First-principles data

## GaAlNAs in Pmm2, -2% strain applied along the [001] axis
DFT (PBEsol) results
density of states within about 0.2 eV of the Fermi energy: 0.134 states/eV per atom
E(ε) − E(0): 1.329 meV atom⁻¹
stress along the uniaxial loading direction (positive for tension): -1.331 GPa

## CsCl-type RuGa
WC results
density of states within about 0.2 eV of the Fermi energy: 0.871 states/eV per atom
average vF: 4.919 10⁵ m/s

## PdNi3Si2 in P-3m1
DFT (PBEsol) results
density of states within about 0.2 eV of the Fermi energy: 0.558 states/eV per atom

## NbWO5 in I4mm
revTPSS results
density of states within about 0.2 eV of the Fermi energy: 0.268 states/eV per atom

## tetragonal SrRuO3 in I4/mcm, under biaxial strain of +1% in the (001) plane
DFT (PBE) results
density of states within about 0.2 eV of the Fermi energy: 0.455 states/eV per atom
spin polarisation near the Fermi level: -34.90 %
largest on-site spin moment: 1.308 Bohr magnetons
E(ε) − E(0): 1.958 meV atom⁻¹
avg. in-plane stress (+ = tension): 2.662 GPa
expt.: unstrained SrRuO3 (Pnma): ordered moment 1.4 μB (for Ru, neutron powder diffraction)

## Ni2GaBi in Pmc2_1, -2.4% strain applied along the [001] axis
DFT (PBEsol) results
density of states within about 0.2 eV of the Fermi energy: 0.344 states/eV per atom
E(ε) − E(0): 1.817 meV atom⁻¹
stress along the uniaxial loading direction (positive for tension): -1.469 GPa

## TiNbO4 in I-4m2, +1.2% biaxial strain in the (001) plane
DFT (PBEsol) results
density of states within about 0.2 eV of the Fermi energy: 0.591 states/eV per atom
spin polarisation near the Fermi level: 40.32 %
largest on-site spin moment: 0.323 Bohr magnetons
E(ε) − E(0): 2.926 meV atom⁻¹
avg. in-plane stress (+ = tension): 3.382 GPa

## Mo3CrCN3 in Pm, at 3 GPa
DFT (PBE) results
density of states within about 0.2 eV of the Fermi energy: 0.551 states/eV per atom

## NiFe in C2/m, -1.5% biaxial strain in the (001) plane
DFT-LDA results
density of states within about 0.2 eV of the Fermi energy: 0.845 states/eV per atom
average vF: 3.141 10⁵ m/s
spin polarisation near the Fermi level: -60.13 %
largest on-site spin moment: 2.641 Bohr magnetons
expt.: unstrained NiFe (alloy, Fm-3m): ordered moment 2.6 μB (for Fe, neutron diffuse scattering)

## TiN
r2SCAN meta-GGA results
density of states within about 0.2 eV of the Fermi energy: 0.409 states/eV per atom
average vF: 7.304 10⁵ m/s

## WHfS2Te2 in P-6m2, on the lattice of WReS2Te2
PBE+D3(BJ) results
density of states within about 0.2 eV of the Fermi energy: 0.453 states/eV per atom

## TaO2 in I41/amd, on the lattice of TiO2
DFT (PBEsol) results
density of states within about 0.2 eV of the Fermi energy: 0.216 states/eV per atom

## HgBi3 in Pm-3m
DFT (PBE) results
density of states within about 0.2 eV of the Fermi energy: 0.639 states/eV per atom

## Mg2CuO2Cl2 in I4/mmm
rev-vdW-DF2 results
density of states within about 0.2 eV of the Fermi energy: 0.127 states/eV per atom

## MnTe in P63/mmc, at 1 GPa
WC results
remark: doubtful
density of states within about 0.2 eV of the Fermi energy: 0.398 states/eV per atom

## WTeO6 in P4/mmm
DFT-LDA results
density of states within about 0.2 eV of the Fermi energy: 0.060 states/eV per atom

## TiNi in P-6m2, at 7.5 GPa
PW91 results
density of states within about 0.2 eV of the Fermi energy: 1.261 states/eV per atom
average vF: 2.416 10⁵ m/s

## LaIrGe3 in I4mm, on the lattice of LaFeGe3
DFT-LDA results
density of states within about 0.2 eV of the Fermi energy: 0.283 states/eV per atom

## Nb4C3N in Pm-3m
r2SCAN meta-GGA results
remark: doubtful
density of states within about 0.2 eV of the Fermi energy: 0.365 states/eV per atom

## Ga2TeSe in R-3m
SCAN results
density of states within about 0.2 eV of the Fermi energy: 0.384 states/eV per atom

## B2 CoAl
DFT (PBEsol) results
density of states within about 0.2 eV of the Fermi energy: 0.425 states/eV per atom
average vF: 3.175 10⁵ m/s
isotropic shear modulus μ (Hill approximation): 117.6 GPa
VRH Young's modulus: 293.7 GPa
C11: 300.9 GPa
C12: 142.2 GPa
expt.: Young's modulus 294 GPa (B2)

## HfZr2CN2 in Immm
r2SCAN meta-GGA results
density of states within about 0.2 eV of the Fermi energy: 0.259 states/eV per atom

## NbWS4 in P-6m2
LDA (VWN) results
density of states within about 0.2 eV of the Fermi energy: 0.424 states/eV per atom

## BaSrZrNbO6 in F-43m, (110) in-plane biaxial strain of +1.6%, no out-of-plane cell relaxation
DFT (PBEsol) results
density of states within about 0.2 eV of the Fermi energy: 0.213 states/eV per atom
E(ε) − E(0): 8.219 meV atom⁻¹
avg. in-plane stress (+ = tension): 5.977 GPa

## TiPd4AlI2 in Imm2, (001) in-plane biaxial strain of +2.4%, no out-of-plane cell relaxation
DFT-LDA results
density of states within about 0.2 eV of the Fermi energy: 0.710 states/eV per atom

## Al3In in Pm-3m, +0.75% biaxial strain in the (111) plane
DFT-LDA results
density of states within about 0.2 eV of the Fermi energy: 0.441 states/eV per atom
average vF: 12.19 10⁵ m/s
E(ε) − E(0): 0.485 meV atom⁻¹
avg. in-plane stress (+ = tension): 0.492 GPa

## A15 Mo3Pt in Pm-3n, -2.4% uniaxial strain along [111]
WC results
density of states within about 0.2 eV of the Fermi energy: 0.990 states/eV per atom

## NbTiSe3Te in P3m1, (0001) in-plane biaxial strain of +1.5%, no out-of-plane cell relaxation
rev-vdW-DF2 results
density of states within about 0.2 eV of the Fermi energy: 0.950 states/eV per atom
E(ε) − E(0): 4.714 meV atom⁻¹
avg. in-plane stress (+ = tension): 2.279 GPa

## bcc Ta
LAK results
density of states within about 0.2 eV of the Fermi energy: 1.248 states/eV per atom
average vF: 5.841 10⁵ m/s

## InB2N2Sb in P3m1
DFT-LDA results
density of states within about 0.2 eV of the Fermi energy: 0.127 states/eV per atom

## ZrWMo2N4 in P-3m1, (0001) in-plane biaxial strain of +2.4%, no out-of-plane cell relaxation
DFT (PBE) results
density of states within about 0.2 eV of the Fermi energy: 0.427 states/eV per atom
E(ε) − E(0): 24.37 meV atom⁻¹
avg. in-plane stress (+ = tension): 15.04 GPa

## ilmenite TiFeO3 in R-3, -1% strain applied along the [0001] axis
DFT (PBEsol) results
density of states within about 0.2 eV of the Fermi energy: 0.374 states/eV per atom
spin polarisation near the Fermi level: -100 %
largest on-site spin moment: 3.347 Bohr magnetons
E(ε) − E(0): 0.584 meV atom⁻¹
stress along the uniaxial loading direction (positive for tension): -1.998 GPa
expt.: unstrained TiFeO3 (ilmenite, R-3): ordered moment 4 μB (for Fe)